cubic Zn16PoS15 [I-43m, No. 217], (321) facet
functional: r²SCAN
surface formation energy: 0.73 J/m2

AlB2-type TiB2 [P6/mmm], (10-11) surface
functional: r2SCAN+rVV10
vacuum work function: 4.59 eV
observed: TiB2 (P6/mmm): work function 3.95 eV (Richardson constant A = 35 A/cm2/K2, thermionic emission)

tetragonal YMg2Ge2 [P4/mmm, No. 123], (001) facet
functional: r²SCAN
surface formation energy: 1.03 J/m2

trigonal SrAlSiH [P3m1, No. 156], (11-20) facet
functional: r2SCAN+rVV10
IP: 4.15 eV

trigonal ScGa15N16 [P3m1, No. 156]
functional: r2SCANh
calculated E_g: 3.22 eV

cubic AlSi31 [I-43m, No. 217]
functional: r²SCAN
volume per atom: 20.3 Å³ per atom

rhombohedral Ba2AgO2Cl [R-3m, No. 166]
functional: r²SCAN
modulus of rigidity: 14 GPa
Young modulus: 39 GPa

Heusler Cu2HfAl [Fm-3m, No. 225]
functional: r2SCAN+rVV10
modulus of rigidity: 61 GPa
Young modulus: 161 GPa

tetragonal ThMg2Ge2 [P4/mmm, No. 123], (111) facet
functional: r²SCAN
vacuum work function: 3.89 eV

trigonal BaGaSiH [P3m1, No. 156]
functional: r2SCAN+rVV10
volume per atom: 20.5 Å³ per atom
observed: volume 21.11 Å³/atom (diffraction)

cubic Sc3AlO [Pm-3m, No. 221], (100) facet
functional: r2SCAN+rVV10
surface formation energy: 1.47 J/m2

zinc-blende GaBi [F-43m]
functional: r²SCAN
volume per atom: 32.1 Å³ per atom

LiNi2Si [Fm-3m]
functional: r²SCAN
D_calc: 6.13 g/cm^3
decomposition energy (negative if stable): -47 meV/atom
E_coh: 4.37 eV atom⁻¹
density of states at the Fermi level: 0.54 per eV per atom

gallium mononitride, Zn_Ga
functional: the study of a defect in HSE06 (on r2SCAN's structures)
defect acceptor ionization energy E_A − E_V calculated with HSE06: 0.58 eV
HSE06 ionization energy of the deepest defect level, measured from the nearer band edge: 0.58 eV

tetragonal Ca15FeS16 [I4/mmm, No. 139]
functional: r²SCAN
calculated E_g: 1.13 eV

cubic Au2ZrAl [Fm-3m, No. 225], (110) facet
functional: r2SCAN+rVV10
surface formation energy: 1.62 J/m2